First-principles data

Os (space group P63/mmc) | DFT (r2SCAN) | mean density of states in a window of roughly ±0.2 eV centred on EF: 0.561 states/eV per atom | mean Fermi velocity ⟨vF⟩: 8.155 10⁵ m/s
zinc-blende cadmium sulphide, biaxial ε∥ = -1.2%, (001) plane | HSE06@PBE | calculated band gap: 2.01 eV; vs experimental value: unstrained CdS (sphalerite, F-43m): band gap 2.42 eV (298 K)
Hf2Ni2SnGe (space group P-4m2) | DFT (PBEsol) | bulk modulus B: 148 GPa
HfTi3C4 (space group P4/mmm) | DFT (r2SCAN) (remark: without LO-TO splitting) | highest Γ-point phonon frequency: 705 1/cm
L21 ScCu2In | DFT (PBEsol) | average volume per atom: 15.6 Å^3/atom; vs experimental value: volume 16.09 Å³/atom (diffraction)
MgAgSn (space group F-43m), at the lattice parameters of MgCuSn | DFT-LDA | mean density of states in a window of roughly ±0.2 eV centred on EF: 0.306 states/eV per atom | mean Fermi velocity ⟨vF⟩: 11.02 10⁵ m/s
O3-NaRhO2 | PET-OMAD-S (machine-learned potential) | single-crystal elastic constant C44: 58.00 GPa | isotropic Poisson ratio (VRH): 0.272 | longitudinal sound speed in the polycrystalline material: 5.918 km/s | speed of sound (shear waves, polycrystal): 3.313 km/s | Debye temperature ΘD from the average sound velocity: 497.5 K
rock-salt tin(II) telluride (space group Fm-3m), at p = 1.5 GPa | PET-OMAD-S (machine-learned potential) | average volume per atom: 30.0 Å^3/atom; vs experimental value: SnTe (Fm-3m) at ambient pressure: volume 31.55 Å³/atom (diffraction)
CsLiF2 (space group P4/mmm) | DFT (PBEsol) | calculated band gap: 3.82 eV
β-silicon carbide, sheared by +5.4% between the [001] and [110] axes | GW (G0W0@PBE) | calculated minimum direct band gap: 5.171 eV; vs experimental value: unstrained SiC (3C, F-43m): smallest direct gap 6.0 eV (298 K)
ruthenium aluminide (RuAl) (space group P4/mmm), at the lattice parameters of RuIr | DFT (PBE) | mean density of states in a window of roughly ±0.2 eV centred on EF: 1.170 states/eV per atom | isotropically averaged Drude plasma energy: 7.419 eV | Drude ħω_p (ab-plane component): 7.644 eV | Drude plasma frequency for light polarized along c: 6.948 eV | product of resistivity and electron mean free path, averaged over directions: 4.994 10⁻¹⁶ Ω m² | ρ0λ within the basal plane: 4.652 10⁻¹⁶ Ω m²
calcite-type InBO3 (space group R-3c) | DFT-LDA | calculated band gap: 3.15 eV; vs experimental value: band gap 5.3 eV (calcite type, powder)
elemental silver (Ag), biaxial ε∥ = -2%, (001) plane | DFT (PBEsol) | average volume per atom: 16.5 Å^3/atom; vs experimental value: unstrained Ag (Fm-3m): volume 17.06 Å³/atom (diffraction)
aluminum (Al), under uniaxial strain of -2% in the [001] direction | DFT (r2SCAN) (remark: doubtful) | strain-induced change in total energy: 2.778 meV/atom
K2CaMgF6 (space group Fm-3m) | PET-MAD-S 1.6 (machine-learned potential) | Debye temperature ΘD from the average sound velocity: 448.8 K
fcc calcium | DFT-LDA | average volume per atom: 38.2 Å^3/atom; vs experimental value: volume 43.34 Å³/atom (diffraction)
alpha-Sn (space group Fd-3m), at 2 GPa | PBE+D3(BJ) | average volume per atom: 34.2 Å^3/atom; vs experimental value: Sn (Fd-3m) at ambient pressure: volume 34.19 Å³/atom (diffraction)
KYS2 (space group R-3m) | PET-OMAD-S (machine-learned potential) | single-crystal elastic constant C44: 27.23 GPa | isotropic Poisson ratio (VRH): 0.231 | longitudinal sound speed in the polycrystalline material: 5.092 km/s | speed of sound (shear waves, polycrystal): 3.012 km/s | Debye temperature ΘD from the average sound velocity: 339.7 K
Pt2Mo-type VNi2 (space group Immm) | DFT (PBEsol) | frequency of the lowest Γ-point optical mode (negative values denote imaginary frequencies): 190.9 1/cm
CdZnS2 (space group P3m1) | DFT (PBEsol) | calculated band gap: 1.32 eV
rock-salt lead(II) selenide (space group Fm-3m), biaxial ε∥ = +2.25%, (001) plane | PET-OMAD-S (machine-learned potential) | average volume per atom: 29.6 Å^3/atom; vs experimental value: unstrained PbSe (Fm-3m): volume 28.45 Å³/atom (120 K, diffraction)
lithium iodide (LiI) (space group P6_3mc), sheared by +4.5% between the [11-20] and [0001] axes | HSE06@PBE (remark: doubtful: the cells may differ in a second way, such as a distortion that only some of them made, so their differences needn't come from the stated change) | calculated band gap: 5.22 eV; vs experimental value: LiI (P63mc): optical gap 6.12 eV (film, exciton spectrum)
PdAuSnSb (space group P3m1) | DFT (r2SCAN) | formation energy from the elements: -0.28 eV per atom
vacancy-ordered double perovskite Cs2SnCl6 (space group Fm-3m), +0.5% biaxial strain in the (001) plane | DFT (PBEsol) | strain-induced change in total energy: 0.017 meV/atom | half-trace of the in-plane stress tensor (compression negative): 0.086 GPa